Calculated properties

Compound, Symmetry, Theory, Remark, Formation energy [eV per atom], observed
In1 Ni1 Zn1 Zr2, Cmmm, PBE, -, -0.43, -
Cu1 Y1 Zn1, Imm2, PBE, -, -0.33, -
Au1 Mg1, R3̄m, PBEsol, -, -0.36, -
Ba1 O6 Sr1 Zr2, Amm2, PBE, doubtful: it includes the strain energy of another functional's geometry, -3.27, -
Cu1 O6 Zn5, Cm, PBE, -, -1.22, -
O13 Pb4 Sn2 Ta2, Imm2, PBE, -, -1.96, -
HfCr2, P63/mmc, PBEsol, -, -0.09, -
YTaO₄ (yttrium tantalate), P4̄m2, LDA, -, -3.44, "YTaO4 (M' monoclinic, P2/c): formation enthalpy -2067 kJ/mol (powder, 298 K, oxide melt solution calorimetry with literature oxide enthalpies)"